Computed values

1. orthorhombic Ba2In2O5 [Ima2, orthorhombic]: HSE06 computed band gap 2.19 eV; vs expt.: optical gap 2.94 eV (at an unstated temperature, by diffuse reflectance spectroscopy, on a polycrystal)